Calculated properties

formula  symmetry  theory  volume [Å³/atom]  measured
Pd₇In₃  C2/m  DFT-r2SCAN  16.3  -
manganese gallium nitride  Pm3̄m  DFT-r2SCAN  12.7  volume = 11.85 Å³/atom (diffraction)